First-principles data

With HSE06, we obtain for Be₂Al₂Si₂P₅N (space group P1) a calculated direct band gap of 1.837 eV. With HSE06, we obtain for Al₆P₃AsSb₂ (space group P3m1) (+1% uniaxial strain along [0001], other dimensions held) a calculated direct band gap of 0.821 eV. Calculations on ferroelectric sodium nitrite with revPBE0 yield a calculated direct band gap of 5.486 eV. In the lab, it shows an optical gap of 3.14 eV (293 K). Calculations on Cs₂TlCl₅ (space group I4mm) with r²SCAN+D4 yield a calculated direct band gap of 2.758 eV. Calculations on SnSi₂ (space group I4₁/amd) (+1.6% biaxial strain in the (110) plane) with PBEsol0 (remark: doubtful) yield a calculated direct band gap of 1.144 eV. Calculations on MgCd4Hg3Se8 (space group P3m1) (on the lattice of MgCd4Hg3S8) with N12 yield a calculated direct band gap of 0.225 eV. With GGA-PBEsol, we obtain for CsAgCdTe2 (space group I-4m2) a calculated direct band gap of 0.991 eV. With MN12-L, we obtain for MgCd₂Zn₂S₅ (space group Imm2) a calculated direct band gap of 2.108 eV. Calculations on Ge₂BiSbTe₅ (space group Cm) with mBJ (remark: doubtful: the gap is so narrow that the bands may be crossed or inverted) yield a calculated direct band gap of 0.290 eV. With HSE06, we obtain for orthorhombic cadmium diphosphide a calculated direct band gap of 2.441 eV. Experiment gives CdP2 (P43212) a band gap of 2.02 eV (single crystal, 293 K). Calculations on K₃Cu₃Sb₂ (space group R-3m) with B3LYP yield a calculated direct band gap of 2.397 eV. Calculations on AlN (aluminium nitride) (space group P4₂/mnm) (at 3 GPa) with r²SCAN yield a calculated direct band gap of 4.637 eV. Experimentally, AlN (F-43m) has a smallest direct gap of 5.93 eV (film, spectroscopic ellipsometry).